compound  symmetry  system  lab value  method  remark  result
CuAu-type LiBi  -  (1 1 0) surface plane, 7.1 Å thin film  -  DFT-PBEsol  doubtful  N(E) within ~0.2 eV of E_F 0.501 states/eV per atom
GeS (germanium monosulfide)  R3m  (11-20) surface plane, 11.3 Å thin film  GeS (Pnma): electron affinity = 4.11 eV (photoemission ionisation energy minus band gap)  HSEsol  -  electron affinity (EA) 3.97 eV
Hf2Si (dihafnium silicide)  I4/mcm  (1 0 1) surface plane, 6.0 Å thin film  -  PET-OMAD-S (machine-learned potential)  -  surface energy per unit area 2.16 J/m^2
B2 N1 P1  R3m  (11-20) surface plane, 8.6 Å thin film  -  HSE06@PBE  -  ionization potential 5.29 eV
Al2 In1 N5 Sc2  R-3m  neutral missing In atom, 40 atoms/cell  -  DFT-r2SCAN  -  average displacement of first-nearest-neighbor atoms away from the defect site 0.086 angstrom; greatest distance moved by any host atom 0.097 angstrom
antifluorite lithium sulphide  Fm-3m  (1 1 1) surface plane, 9.9 Å thin film  -  PW91  doubtful: it includes the strain energy of another functional's geometry  surface energy per unit area 0.34 J/m^2
Ge1 O4 Si1  C222_1  (1 1 0) surface plane, 10.0 Å thin film  -  WC  -  calculated E_gap 3.55 eV
α-quartz silicon dioxide  -  (0001) surface plane, 5.5 Å thin film  SiO2 (amorphous): electron affinity = 0.9 eV (300 K, approximate)  WC  -  electron affinity (EA) 4.78 eV